Simulation summary

According to GGA-PBE, ordered Al₀.₅In₁.₅O₃ [R3] (under biaxial strain of -3% in the (101̄0) plane) has a lattice constant c of 13.84 Å, a density of 6.716 g/cm³, a mean distance to the nearest neighbour of 1.986 Å, a shortest distance from In to its first shell of neighbours of 2.088 Å, a longest distance from In to its first shell of neighbours of 2.337 Å and a strain normal to the (10-10) plane of 2.627 %.

According to GGA-PBEsol, VHfO₄ [I4̄m2] has a volume of 12.4 Å³/atom.

At the GGA-PBEsol level, Al₂InP₂As [Imm2] shows a volume of 22.7 Å³/atom.

As measured, Ir (Fm-3m) has a volume of 14.15 Å³/atom (diffraction). According to r²SCAN, Ir [Fd3̄m] has a volume of 15.3 Å³/atom.

At the GGA-PBE level, ordered CdSe₀.₅Te₀.₅ [R3̄m] (remark: doubtful) shows a volume of 26.0 Å³/atom.

According to r2SCAN+D3(BJ), paraelectric SbSI (uniaxial [010] strain of +2.4%) has a longest distance from S to its first shell of neighbours of 2.710 Å and a mean transverse strain of -0.766 %.

According to GGA-PBE, Co3Pd5Ni2 [P3m1] (+3% uniaxial strain along [11-20]) has a density of states within about 0.2 eV of the Fermi level of 1.367 states/eV per atom, a spin polarisation near the Fermi level of -67.88 %, a largest spin moment on one atom of 2.022 μB, an energy relative to the unstrained cell of 5.943 meV/atom and a uniaxial stress, positive in tension of 4.349 GPa.

According to GFN1-xTB (tight binding), wurtzite CuCl [P6₃mc] (uniaxial [11̄00] strain of +1.6%) has a lowest optical phonon at the zone centre (negative if imaginary) of 50.19 cm⁻¹.

According to GGA-PBE, PbAu₄GeP₄ [Amm2] (+2.25% (010) biaxial strain, out-of-plane dimension fixed) has a mean distance to the nearest neighbour of 2.416 Å, a shortest distance from P to its first shell of neighbours of 2.230 Å and a longest distance from P to its first shell of neighbours of 2.417 Å.

At the GGA-PBE level, ordered Ga₀.₅Al₀.₅As₀.₅Sb₀.₅ [P3m1] shows a mean electron effective mass of 0.12 m_e.

According to GGA-PBE, ReMoS₄ [P6̄m2] (pressure: 1 GPa) has a net magnetic moment of 0.09 μB/atom.

At the GLLB-SC level, ZrAg₂BaTe₄ [Cmm2] (pressure: 2 GPa) shows a calculated band gap of 1.69 eV.

At the MACE-MPA-0 (machine-learned potential) level, VBiSr₂O₆ [P4/mmm] (remark: not the ground state) shows a volume of 14.5 Å³/atom.

According to PBE+D3(BJ), SnTiZr₂Te₈ [P2/m] (uniaxial [100] strain of +2%) has a lattice constant a of 6.526 Å, a lattice constant b of 7.894 Å, a lattice constant c of 6.771 Å, a density of 6.522 g/cm³, a mean distance to the nearest neighbour of 2.821 Å and a shortest distance from Te to its first shell of neighbours of 2.746 Å.

According to SevenNet-l3i5 (machine-learned potential), ordered CdS₀.₈Se₀.₂ [C2/m] (remark: without LO-TO splitting) has a highest zone-center phonon frequency of 249 cm-1.

At the r²SCAN level, Ni₇Hf₄Ge₆ [Im3̄m] (under biaxial strain of +4.5% in the (001) plane) shows a density of 10.30 g/cm³, a mean distance to the nearest neighbour of 2.514 Å, a shortest distance from Ni to its first shell of neighbours of 2.403 Å, a longest distance from Ni to its first shell of neighbours of 2.587 Å and a strain normal to the (001) plane of -4.382 %.